DFT results

1. Ga2NP (R3m), Al substituting for Ga (next to 4 N), 1 in 16: r2SCAN meta-GGA lattice constant a 3.519 Å, cell parameter along the c axis 34.73 Å, average distance from the impurity site to the 4 nearest atoms 2.005 Å, change in average atomic volume -0.544 %
2. Mg2ScCu (C2/m), Li substituting for Mg (12-fold site), 1 in 16: DFT (PBEsol) ΔE_sub 0.27 eV
3. L10 NiPt (P4/mmm, #123): SOGGA mean density of states in a window of roughly ±0.4 eV centred on EF 1.532 states/eV per atom, spin polarisation of the electronic states near the Fermi level -35.16 %, largest local magnetic moment (spin contribution) 0.722 μB [experimental value: Ni0.5Pt0.5 (alloy, Fm-3m): ordered moment = 0.28 μB (for Ni, magnetic diffuse neutron scattering)]
4. (110) cubic Mg2C surface (Fm-3m, #225), film thickness 3.8 Å: r2SCAN meta-GGA mean nearest-neighbour distance 2.215 Å, slab thickness d between the centres of the outermost atoms 1.895 Å, shortest interatomic distance d_min 2.215 Å